{"compound": "UCm2O5", "space_group": "R-3m", "method": "r2SCAN", "formation energy [eV/atom]": -3.5}
{"compound": "MnCuNaSe2", "space_group": "P6_3mc, #186", "method": "r2SCAN", "magnetic moment [μB/atom]": 0.0}
{"compound": "HgNa2GeSe4", "space_group": "I-4, #82", "method": "r2SCAN", "density [g/cm³]": 4.56, "energy above competing phases [meV/atom]": 24, "cohesive energy [eV/atom]": 2.79}
{"compound": "LuKS2", "space_group": "P6_3/mmc, #194", "measured": "LuKS2 (R-3m): optical gap 4.03 eV (at room temperature, by photoluminescence excitation, on Eu-doped single-crystalline platelets)", "method": "HSE06", "calculated band gap [eV]": 3.4}
{"compound": "TiNiO3", "space_group": "P1, #1", "method": "r2SCAN+U", "calculated band gap [eV]": 2.9}
{"compound": "MnCa2SbO6", "space_group": "P-1, #2", "method": "r2SCAN", "largest atomic moment [μB]": 3.26, "magnetisation [T]": 0.00, "lead of parallel spins over the best other order [meV per magnetic atom]": -6}
{"compound": "Mg3NiO4", "space_group": "Pm-3m", "method": "r2SCAN", "density [g/cm³]": 4.42, "energy above competing phases [meV/atom]": -15, "cohesive energy [eV/atom]": 5.18}
{"compound": "NbAcRa2O6", "space_group": "R-3, #148", "method": "HSE06", "calculated band gap [eV]": 4.6}
{"compound": "MnKCs2Cl6", "space_group": "I4/mmm, #139", "method": "r2SCAN+U+rVV10", "calculated band gap [eV]": 0.5}
{"compound": "La2NBr3", "space_group": "Ibam, #72", "method": "r2SCAN", "density [g/cm³]": 5.30, "cohesive energy [eV/atom]": 4.99}
{"compound": "Sr2Au2ZnAs", "space_group": "Pmma", "method": "r2SCAN", "shear modulus [GPa]": 25, "Young's modulus [GPa]": 66}
{"compound": "Fe2BaS3", "space_group": "Amm2, #38", "measured": "Fe2BaS3 (orthorhombic Cmcm spin ladder): ordered moment 1.29 μB (for Fe, neutron diffraction)", "method": "r2SCAN", "largest atomic moment [μB]": 3.10, "magnetisation [T]": 0.00, "lead of parallel spins over the best other order [meV per magnetic atom]": -192}
{"compound": "NaBeN", "space_group": "P4/nmm", "method": "r2SCAN", "calculated least direct gap [eV]": 2.39}
{"compound": "ScLuF6", "space_group": "Fm-3m, #225", "method": "r2SCAN0", "formation energy [eV/atom]": -4.4}
{"compound": "ordered In0.5Al0.5F2", "space_group": "P3_221, #154", "method": "PBE", "volume [Å³/atom]": 25}
{"compound": "CuAgF5", "space_group": "P-1, #2", "method": "r2SCAN", "density [g/cm³]": 4.79, "cohesive energy [eV/atom]": 3.12}
{"compound": "Ir2ThB2", "space_group": "P6_222, #180", "method": "r2SCAN", "magnetic moment [μB/atom]": 0.0}
{"compound": "ordered Cs1.5Li1.5As", "space_group": "R-3m, #166", "method": "r2SCAN+rVV10", "magnetic moment [μB/atom]": 0.0}
{"compound": "Mn6Cr2O9", "space_group": "R-3", "system": "double counting: following, kelvin: 600", "method": "PBEsol+DMFT at 600 K, paramagnetic", "gap of the paramagnet by DMFT [eV]": 3.0, "paramagnet's largest lasting local moment along one axis by DMFT [μB]": 4.8, "largest instantaneous local moment along one axis by DMFT [μB]": 4.85}
{"compound": "Ca2BiO2(AsO4)", "space_group": "Cmcm", "method": "r2SCAN", "density [g/cm³]": 4.67, "cohesive energy [eV/atom]": 4.89}
{"compound": "CuCsS", "space_group": "Cmcm, #63", "method": "PBEsol", "mean linear thermal expansion at 300 K in the full quasi-harmonic approximation by PBEsol [10⁻⁶/K]": 35.4, "share of the other modes' expansion at 300 K that stiffening modes cancel, by PBEsol [%]": 0.0}
{"compound": "MnBe5", "space_group": "F-43m", "method": "r2SCAN", "volume [Å³/atom]": 9}
{"compound": "FeKBr3", "space_group": "Pnma, #62", "method": "r2SCAN+U", "density [g/cm³]": 3.94, "energy above competing phases [meV/atom]": -15}
{"compound": "Be2CuPt", "space_group": "Fm-3m, #225", "method": "r2SCAN", "magnetic moment [μB/atom]": 0.0}